Computed values

| formula | symmetry | case | measured | theory | result |
|---|---|---|---|---|---|
| BaCaCdSb2 | Cmc21 | - | - | r²SCAN+rVV10 | magnetic moment per atom 0.00 μ_B/atom |
| Rb2HfCl6 | P-3m1 | temperature: 300 | - | Boltzmann equation in PET-MAD, on a structure that the potential relaxed and DFT didn't | mean relative phonon linewidth at room temperature (BTE, machine-learning potential) 10.5 % |
| GaNbCl6 | R-3 | - | - | r²SCAN+D4 | mean atomic volume 26.4 Å^3/atom |
| Ti5Tc2C4 | I4/mmm | - | - | DFT (r2SCAN) | magnetic moment per atom 0.00 μ_B/atom |
| NaTaO2 | P-6m2 | - | - | DFT (r2SCAN) | mean atomic volume 10.9 Å^3/atom |
| KInCl3F | P-6c2 | - | - | hybrid DFT (HSE06) | computed minimum vertical gap between the valence and conduction bands 5.40 eV |
| NaRh2NbO6 | C2/m | - | - | DFT (r2SCAN) | heat of formation -1.70 eV atom⁻¹ |
| Bi2Ga2Te5 | P-3m1 | - | - | r²SCAN+D4 | heat of formation -0.32 eV atom⁻¹ |
| K3B6O10Cl | R3m | - | density 2.428 g/cm³ (calculated from X-ray cell, X-ray diffraction) | DFT (r2SCAN) | D_calc 2.42 g/cm^3; energy relative to the most stable decomposition products -8 meV/atom; cohesive energy per atom 6.03 eV atom⁻¹ |
| RhO2 | Pa-3 | - | - | DFT (r2SCAN) | mean atomic volume 9.5 Å^3/atom |
| Ruddlesden–Popper Li2SrNb2O7 | Cmcm | - | - | hybrid DFT (HSE06) | computed minimum vertical gap between the valence and conduction bands 3.23 eV; D_calc 4.73 g/cm^3; energy relative to the most stable decomposition products 6 meV/atom |
| Li12AcHg | Fm-3c | - | - | DFT (r2SCAN) | D_calc 2.71 g/cm^3; cohesive energy per atom 1.69 eV atom⁻¹ |
| K2Ge3O7 | P42/mnm | - | - | r²SCAN+rVV10 | heat of formation -1.94 eV atom⁻¹ |
| Cs2Rb3AgSb2 | R-3m | - | - | r²SCAN+rVV10 | mean atomic volume 41.7 Å^3/atom |
| Na2Ti5O11 | C2/m | - | - | DFT (PBEsol) | mean atomic volume 11.9 Å^3/atom |
| SrBi2Te4 | R-3m | - | - | DFT (r2SCAN) | magnetic moment per atom 0.00 μ_B/atom |
| LiNbO3-type FeInO3 | R3c | - | - | r²SCAN+U | magnetic moment per atom 0.00 μ_B/atom |
| delafossite CuInO2 | R-3m | - | - | DFT (r2SCAN) | D_calc 6.39 g/cm^3; energy relative to the most stable decomposition products 17 meV/atom; cohesive energy per atom 4.32 eV atom⁻¹ |
| BiMnTe2I | R3m | - | - | r²SCAN+rVV10 | electron effective mass 0.45 mₑ |
| PbZnF6 | R-3 | - | volume 13.86 Å³/atom (diffraction) | DFT (r2SCAN) | mean atomic volume 13.8 Å^3/atom |
| NbOBr3 | Ama2 | - | - | hybrid DFT (HSE06) | computed Eg 1.94 eV |
| Tl2HgGeSe4 | I-42m | - | - | r²SCAN+rVV10 | static dielectric constant ε0 24.9 |
| RbTlI2 | P4/mmm | - | - | r²SCAN+rVV10 | D_calc 5.78 g/cm^3; energy relative to the most stable decomposition products 11 meV/atom; cohesive energy per atom 2.71 eV atom⁻¹ |
| LuTe | P-6m2 | - | - | DFT (r2SCAN) | magnetic moment per atom 0.40 μ_B/atom |